Calculated properties

## rhombohedral CdTe (#160), temperature: 300
Boltzmann equation in r2SCAN results
mean lattice thermal conductivity in r2SCAN at 300 K: 4.27 W/(m K)
lattice thermal conductivity in its worst direction at 300 K by the Boltzmann equation in r2SCAN: 4.17 W/(m K)
ratio of the best direction's lattice thermal conductivity to the worst's at 300 K by the Boltzmann equation in r2SCAN: 1.08
mean width of the phonons, as a share of their frequency, at 300 K by the Boltzmann equation in r2SCAN: 2.66 %
share of the lattice thermal conductivity that is tunnelling between modes at 300 K by the Boltzmann equation in r2SCAN: 3.04 %
experimental value: CdTe (cubic, F-43m): thermal conductivity = 6.3 W/(m K) (300 K)

## Janus SnSeS
G0W0 from r2SCAN results
electrons' onset of fast impact ionisation by G0W0: 4.38 eV
calculated band gap by G0W0, as the ionisation rates use it: 1.82 eV
holes' onset of fast impact ionisation by G0W0: 2.8 eV
lifetime of electrons 15 eV above the conduction bottom by G0W0: 0.60 fs
experimental value: SnSeS (alloy, P-3m1): band gap = 1.59 eV (nanostructure, diffuse reflectance)

## tetragonal RbLiZnO2 (#119)
r2SCAN+rVV10 results
formation energy: -1.72 eV/atom

## orthorhombic KN5 (#63)
r2SCAN results
density: 1.90 g/cm³
energy above competing phases: 163 meV/atom
cohesive energy: 4.10 eV/atom
experimental value: KN5 (phase not stated): density = 2.002 g/cm³ (single crystal, 150 K, X-ray diffraction)

## monoclinic Y2Fe2Si2B (#12)
r2SCAN results
formation energy: -0.57 eV/atom

## orthorhombic Zr3ZnO (#63)
phonons alone in r2SCAN, at 300 K results
mean free path of electrons at 300 K in r2SCAN, with any correction for spin-orbit coupling: 3.0 nm
phonon-limited resistivity at 300 K in r2SCAN, with any correction for spin-orbit coupling: 55.21 μΩ cm

## Zr10Al3Sb3 (P-62m)
r2SCAN results
formation energy: -0.65 eV/atom

## ZrVCl6 (P-31c)
r2SCAN+U+rVV10 results
bulk modulus: 17 GPa

## orthorhombic CaHg2Se3 (#44)
r2SCAN+rVV10 results
volume: 30.9 Å³/atom

## ZrSb (P213), (210) surface
r2SCAN+rVV10 results
surface energy: 1.47 J/m2

## rhombohedral NaNbN2 (#166)
TASK results
calculated excess of the least direct gap over the band gap in TASK: 0.22 eV

## CaO, gap: G0W0, wavelength: 589, thickness: 500
an independent-particle absorption spectrum (r2SCAN, shifted to G0W0's gap) results
calculated height of the onset of absorption above the band gap: 0.45 eV
refractive index at 589 nm: 1.78
birefringence at 589 nm: 0.000
experimental value: refractive index = 1.837 (cubic, 293 K)

## cubic Sc3GaO (#221)
PBEsol results
phonon-limited resistivity at 300 K along the best direction: 26.38 μΩ cm
ratio of the highest to the lowest resistivity by direction: 1.00
phonon-limited resistivity at 77 K by Ziman's formula: 2.68 μΩ cm
rise of the phonon-limited resistivity with temperature at 300 K: 0.399 % per K
Drude lifetime of the electrons at 300 K: 13.7 fs
plasma energy in PBEsol: 3.68 eV

## cubic La3Co4Si4 (#217)
r2SCAN results
magnetic moment: 0.00 μB/atom

## monoclinic Sc5O7 (#12), (001) slab
r2SCAN results
surface energy: 1.18 J/m2

## monoclinic Sc2OSe2 (#12)
r2SCAN results
bulk modulus: 67 GPa

## tetragonal Zr3GeO8 (#121)
r2SCAN results
static dielectric constant: 23.0

## orthorhombic CsPN2 (#64), temperature: 300
Boltzmann equation in r2SCAN results
mean lattice thermal conductivity at 300 K by the Boltzmann equation in r2SCAN: 5.37 W/(m K)
lattice thermal conductivity in its worst direction at 300 K by the Boltzmann equation in r2SCAN: 0.64 W/(m K)
ratio of the best direction's lattice thermal conductivity to the worst's at 300 K by the Boltzmann equation in r2SCAN: 13.29
mean width of the phonons, as a share of their frequency, at 300 K by the Boltzmann equation in r2SCAN: 1.92 %
share of the lattice thermal conductivity that is tunnelling between modes at 300 K by the Boltzmann equation in r2SCAN: 4.25 %

## monoclinic Na3WN3 (#9)
r2SCAN results
formation energy: -0.61 eV/atom
experimental value: formation enthalpy = -358.7 kJ/mol (high-temperature calorimetry)

## tetragonal CrNi6Ga (#123)
r2SCAN results
shear modulus: 91 GPa
Young's modulus: 237 GPa

## monoclinic Sc5CO5 (#12)
r2SCAN results
magnetic moment: 0.00 μB/atom

## SrAl(BO3)F2 (P-62c)
an optimally tuned hybrid (PBE-based, with a spin-orbit correction) results
calculated excess of the least direct gap over the band gap, by the optimally tuned hybrid: 0.03 eV

## hexagonal Hf5Sn3 (#193), (10-10) slab
r2SCAN results
work function: 4.36 eV

## beta-Si3N4 (#176)
G0W0 with the Bethe-Salpeter equation (from r2SCAN) results
energy of the lowest direct exciton by G0W0 and the Bethe-Salpeter equation: 6.52 eV
calculated binding energy of the exciton that the optical gap counts: 0.46 eV